First-principles data

1. BaSrCa₄P₂As₂ (I4mm): PBEsol+D3(BJ) calculated bandgap 1.75 eV
2. CaPd₆Bi (Cmmm), P4/mmm order: DFT-HSE06 calculated bandgap 0.00 eV
3. C₂₆H₂₆F₂N₂S₃ (P1̄): DSH calculated bandgap 2.30 eV
4. GaPO₄ (C2/m), on the lattice of GaVO4: optB88-vdW calculated bandgap 0.93 eV [measured: unstrained GaPO4 (P3121): band gap 7.1 eV]
5. Pd₂As (Cmc2₁), -3.6% biaxial strain in the (001) plane, other dimensions held: DFT-PBEsol calculated bandgap 0.00 eV [measured: unstrained Pd2As (Fe2P type (C22), P-62m): band gap 0 eV (a metal, no gap)]
6. WV3O8 (P2/m): DFT (LDA) calculated bandgap 0.00 eV
7. WPt₄Cu₃ (I4/mmm): HSE12s calculated bandgap 0.00 eV
8. PtAu (Pm3̄m): BEEF-vdW calculated bandgap 0.00 eV [measured: Au0.5Pt0.5 (alloy): band gap 0 eV (metallic, no gap)]
9. Sc2TiZnN (P4/mmm): vdW-DF-C09 calculated bandgap 0.00 eV
10. HfRu₅Al₄ (P4/mmm), at 5 GPa: DFT-HSE06 calculated bandgap 0.00 eV
11. C₄H₁₀N₂O₄ (Pccn), +1% biaxial strain in the (010) plane: HISS calculated bandgap 7.93 eV
12. LuNdO₂ (R3̄m), on the lattice of GdNdO2: DFT-HSE06 calculated bandgap 0.00 eV
13. Ni3B2 (Imma): DFT-r2SCAN calculated bandgap 0.00 eV
14. Ca₃Ta₂O₃Se₄ (P6₃): DFT-HSE06 calculated bandgap 0.00 eV
15. Cd₅Hg₂Se₇ (R3m): DFT-PBEsol calculated bandgap 0.00 eV
16. Mg₂In₂O₅ (P6₃/mmc): DFT (LDA) calculated bandgap 1.47 eV